Within r2SCAN+D3(BJ), C4H5N3O2 (P1) (uniaxially strained by +2% along [010]) is found to have a directionally averaged hole effective mass (harmonic mean) of 1.651 m0, an E(ε) − E(0) of 0.348 meV atom⁻¹ and a uniaxial stress (tension positive) of 0.578 GPa.

MgCdZn2O4 (Cmmm) was studied in PBEsol (remark: doubtful), where its directionally averaged hole effective mass (harmonic mean) equals 0.801 m0.

C5H12Cl2N2Pd (P212121) was studied in r2SCAN (remark: doubtful), where its directionally averaged hole effective mass (harmonic mean) equals 4.815 m0.

Within rev-vdW-DF2, WMo3S2Te6 (Imm2) ((010) in-plane biaxial strain of +1%) is found to have a directionally averaged hole effective mass (harmonic mean) of 1.383 m0, an E(ε) − E(0) of 2.365 meV atom⁻¹ and a mean in-plane stress (negative in compression) of 1.657 GPa.

Within GLLB-SC, Ga2F3 (C2/m) (under 4 GPa) (remark: doubtful) is found to have a directionally averaged hole effective mass (harmonic mean) of 1.522 m0.

C12H9NOS2 (P21/c) (at 1 GPa) was studied in r2SCAN+D3(BJ), where its directionally averaged hole effective mass (harmonic mean) equals 1.627 m0.

Within PBEsol, Cd5ZnSTe5 (P3m1) is found to have a directionally averaged hole effective mass (harmonic mean) of 0.155 m0.

Within LDA, Ca5Se4Te (I4/m) is found to have a directionally averaged hole effective mass (harmonic mean) of 0.347 m0.

Rb2AgTlF6 (C2/m) was studied in r2SCAN (remark: doubtful), where its directionally averaged hole effective mass (harmonic mean) equals 1.861 m0.

C4Cl4S3 (P-1) was studied in HLE17 (remark: doubtful), where its directionally averaged hole effective mass (harmonic mean) equals 5.253 m0.

Within r2SCAN, Sr5SSe4 (Immm) is found to have a directionally averaged hole effective mass (harmonic mean) of 0.487 m0.

In the lab, unstrained MoS2 (2H, P63/mmc) shows a hole mass of 0.8 m_e (in the basal plane, 20 K, ARPES). rhombohedral MoS2 (sheared by +4.5% between the [11-20] and [0001] axes) was studied in GFN1-xTB (tight binding) (remark: doubtful: it relaxed to a cell whose proportions differ from the given one's by over 8%), where its directionally averaged hole effective mass (harmonic mean) equals 0.986 m0, its E(ε) − E(0) equals 1.020 meV atom⁻¹ and its tangential stress equals 0.408 GPa.

wurtzite MgTe (P63mc) was studied in LDA, where its directionally averaged hole effective mass (harmonic mean) equals 0.437 m0.

Within PBEsol, θ-Al2O3 is found to have a directionally averaged hole effective mass (harmonic mean) of 4.156 m0.

SnGeSTe (Pm) was studied in TM, where its directionally averaged hole effective mass (harmonic mean) equals 0.280 m0.

Tl4CdHgSi2Se8 (P-42m) was studied in MVS, where its directionally averaged hole effective mass (harmonic mean) equals 0.632 m0 and its optical transition energy (median) equals 5.031 eV.

HgGa2SSe3 (P1) was studied in mBJ, where its directionally averaged hole effective mass (harmonic mean) equals 0.506 m0.

Within GFN1-xTB (tight binding), γ-Si3N4 (Fd-3m) (-0.8% uniaxial strain along [110]) is found to have a directionally averaged hole effective mass (harmonic mean) of 0.923 m0, an E(ε) − E(0) of 0.834 meV atom⁻¹ and a uniaxial stress (tension positive) of -3.715 GPa.

Cs4RbAuO2Se (P4/mmm) was studied in PBEsol (remark: doubtful), where its directionally averaged hole effective mass (harmonic mean) equals 1.614 m0.

Within PBEsol, CsAuSe2 (P4/mbm) is found to have a directionally averaged hole effective mass (harmonic mean) of 0.949 m0.

Cs4BeAsP (R3m) was studied in mTASK, where its directionally averaged hole effective mass (harmonic mean) equals 1.786 m0.

Within r2SCAN+D3(BJ), Zr3Pt2S7Se3 (P3m1) (remark: doubtful: the gap is so narrow that the bands may be inverted) is found to have a directionally averaged hole effective mass (harmonic mean) of 0.272 m0.

PbBi2S4 (R-3m) was studied in AK13, where its directionally averaged hole effective mass (harmonic mean) equals 0.622 m0.

Y6WSe12 (R-3) was studied in r2SCAN, where its directionally averaged hole effective mass (harmonic mean) equals 0.462 m0.

C28H30O2S2 (P-1) was studied in LDA, where its directionally averaged hole effective mass (harmonic mean) equals 2.740 m0.

Within rVV10, C6H8N10O10 (P-1) (+0.5% biaxial strain in the (001) plane) (remark: doubtful: the cell may not be fully relaxed) is found to have a directionally averaged hole effective mass (harmonic mean) of 2.694 m0 and an E(ε) − E(0) of 0.154 meV atom⁻¹.

TiSOCl6 (P-1) (-2% biaxial strain in the (001) plane) was studied in rev-vdW-DF2 (remark: doubtful), where its directionally averaged hole effective mass (harmonic mean) equals 2.394 m0.

Within r2SCAN, YAuTe2 (P-3m1) (remark: doubtful: the gap is so narrow that the bands may be inverted) is found to have a directionally averaged hole effective mass (harmonic mean) of 0.191 m0.

Sr2MgS3 (P-3m1) was studied in MS2, where its directionally averaged hole effective mass (harmonic mean) equals 0.571 m0.

Within rev-vdW-DF2, CSe2 (Pa-3) is found to have a directionally averaged hole effective mass (harmonic mean) of 1.141 m0, a GH of 3.24 GPa, a polycrystalline Young's modulus (Hill) of 8.41 GPa, a C11 of 9.97 GPa and a C12 of 5.34 GPa.

Si2H4O2SSe (Pc) (under 2 GPa) was studied in rVV10, where its directionally averaged hole effective mass (harmonic mean) equals 3.469 m0.

Within PBEsol, AgBC4PN3 (R3m) (+1.2% uniaxial strain along [11-20]) (remark: doubtful) is found to have a directionally averaged hole effective mass (harmonic mean) of 2.142 m0.